First-principles data

When TiO2 (P42/mnm) is measured, the shear modulus is 110 GPa (rutile, 298 K), the Young's modulus is 293 GPa (rutile), the C11 is 271.43 GPa (rutile, single crystal, 298 K), the C12 is 177.96 GPa (rutile, single crystal, 298 K) and the C13 is 149.6 GPa (rutile, single crystal, 298 K, adiabatic). According to SCAN, rutile TiO2 has an isotropic shear modulus μ (Hill approximation) of 108.7 GPa, a Young's modulus (Voigt–Reuss–Hill average) of 282.9 GPa, an elastic stiffness constant C11 of 284.7 GPa, an elastic stiffness constant C12 of 215.1 GPa and an elastic stiffness constant C13 of 165.0 GPa.
At the r2SCAN+rVV10 level, orthorhombic Cr2 I2 O1 S1 (Pmm2, no. 25) (3 GPa) shows a calculated band gap of 0.56 eV.
According to r2SCAN, GeZr2SiO8 (Cmmm) (Cmm2 order with 80% unlike pairs) has a calculated density of 5.321 g/cm^3 and a mean distance to the closest neighbouring atom of 1.871 angstrom.
According to RPBE+D3, tetragonal Al1 Ga1 P2 (P-4m2, no. 115) (remark: doubtful) has an electron effective mass m* of 0.53 mₑ.
At the PET-MAD-S 1.6 (machine-learned potential) level, monoclinic S1 Se1 Zn2 (Cm, no. 8) shows a cell volume per atom of 21.2 Å³/atom.
According to WC, orthorhombic Fe1 Ge2 Mn5 (Amm2, no. 38) (+4.5% [100]/[010] shear strain) has a calculated band gap of 0.00 eV.
According to r2SCAN, Zn2PH (P-6m2) (at 2 GPa) has a volumetric strain of -2.563 %.
According to CHGNet 0.3.0 (machine-learned potential), Fe2O3 (R-3c) (-1% uniaxial strain along [11-20]) has a strain energy of 0.499 meV per atom and a longitudinal stress in uniaxial tension (+) or compression (−) of -1.481 GPa.
At the PBE level, tetragonal Ba1 O6 Sr1 Ti2 (P4/mmm, no. 123) (+3% (001) biaxial strain) shows a cell volume per atom of 13.2 Å³/atom.
According to r2SCAN, Cd3O2Se (P-3m1) has an average DOS within approximately ±0.2 eV of the Fermi level of 0.115 states/eV per atom.
According to PBEsol, hexagonal delafossite CuScO2 has a lowest q = 0 optical phonon frequency ν_opt (minus sign if imaginary) of 51.95 1/cm.
According to PBE, Na2H2SbI (Pm) has an E_f of -0.40 eV/atom.
When F1 O2 Ta1 (perovskite-type with empty A site, Pm-3m) at ambient pressure is measured, the band gap is 4.1 eV (powder, diffuse reflectance). At the WC level, tetragonal F1 O2 Ta1 (P42/mmc, no. 131) (6 GPa) shows a calculated band gap of 2.13 eV.
At the PBEsol level, monoclinic B2 Ga1 In1 N6 Sc2 (C2, no. 5) shows an electron effective mass m* of 0.94 mₑ.
Experiment gives Cu4 O3 (I41/amd) a volume of 12.09 Å³/atom (diffraction). At the PBE level, tetragonal Cu4 O3 (I41/amd, no. 141) shows a cell volume per atom of 12.4 Å³/atom.
According to PBE+U, EuPd2Sb2 (P4/nmm) has an E_f of -0.78 eV/atom.
According to r2SCAN, an atomically thin sheet of Cl2 Co1 (-0.75% uniaxial strain along the shortest lattice vector) has an electron affinity of 5.39 eV.
According to MACE-MPA-0 (machine-learned potential), hexagonal O3 Sn1 Zr2 (P-6m2, no. 187) (remark: doubtful: it relaxed to a cell whose proportions differ from the given one's by over 8%) has a cell volume per atom of 17.2 Å³/atom.
At the rev-vdW-DF2 level, trigonal C5 Pb1 Si5 Sn1 (P3m1, no. 156) (2 GPa) (remark: doubtful) shows an average DOS within approximately ±0.4 eV of the Fermi level of 0.131 states/eV per atom.
According to PBEsol, BaCoOSe (Cmcm) has a longest Se–X distance (X = first-shell neighbor) of 2.395 angstrom.
At the PBEsol level, cubic Hf1 Zn1 (Pm-3m, no. 221) shows a calculated density of 11.74 g/cm^3, a mean distance to the closest neighbouring atom of 2.819 angstrom, a lattice parameter along the a axis of 3.255 angstrom and a mean distance d_avg of the 8 nearest atoms from the Hf site of 2.819 angstrom.
According to MACE-MPA-0 (machine-learned potential), monoclinic Al1 Ga1 In2 N4 (Pm, no. 6) has a cell volume per atom of 13.5 Å³/atom.
At the PBE+D3(BJ) level, trigonal Se4 Si1 Sn1 (P-3m1, no. 164) shows a calculated density of 5.514 g/cm^3, a mean distance to the closest neighbouring atom of 2.604 angstrom, a lattice parameter along the a axis of 3.651 angstrom, a lattice parameter c of 24.14 angstrom and a mean distance d_avg of the 6 nearest atoms from the Si site of 2.528 angstrom.
At the PET-OMat-S (machine-learned potential) level, trigonal C2 Si1 Ta1 (P3m1, no. 156) shows an isotropic shear modulus μ (Hill approximation) of 82.95 GPa, a Young's modulus (Voigt–Reuss–Hill average) of 217.4 GPa, an elastic stiffness constant C11 of 336.1 GPa, an elastic stiffness constant C12 of 103.2 GPa, an elastic stiffness constant C13 of 110.5 GPa and an elastic stiffness constant C33 of 409.7 GPa.
According to rigid-ion Morse (force field), orthorhombic O4 Si1 Sn1 (Cmmm, no. 65) (-0.75% (010) biaxial strain) has a cell volume per atom of 10.0 Å³/atom.
According to PET-OMAD-S (machine-learned potential), a sheet of GeSe (+3% biaxial strain in its plane) (remark: without LO-TO splitting) has an ω_max(Γ) of 239 1/cm.
At the rev-vdW-DF2 level, an atomically thin sheet of As2 Se4 Sn1 shows a mean distance to the closest neighbouring atom of 2.706 angstrom, a z_max − z_min of the atomic positions of 10.36 angstrom, a lattice parameter along the a axis of 3.881 angstrom and a mean distance d_avg of the 6 nearest atoms from the As site of 2.747 angstrom.
At the SCAN level, tetragonal C3 Ge2 Si5 (I-4m2, no. 119) shows an average DOS within approximately ±0.2 eV of the Fermi level of 0.189 states/eV per atom.
At the PBE+D3(BJ) level, orthorhombic Mo2 S3 Te1 (Imm2, no. 44) (4 GPa) shows a longest Te–X distance (X = first-shell neighbor) of 2.687 angstrom and a volumetric strain of -6.378 %.
At the r2SCAN level, monoclinic Ga1 P4 Sb3 (Cm, no. 8) (remark: doubtful: it includes the strain energy of another functional's geometry) shows an E_f of 0.08 eV/atom.
At the LDA level, trigonal C5 Ge3 Si6 Zr2 (P3m1, no. 156) shows a calculated band gap of 0.00 eV.
At the PET-OMat-S (machine-learned potential) level, cubic F3 Fe1 (Pm-3m, no. 221) (+1.6% (001) biaxial strain) shows a strain energy of 5.857 meV per atom and an average in-plane stress (tensile positive) of 3.611 GPa.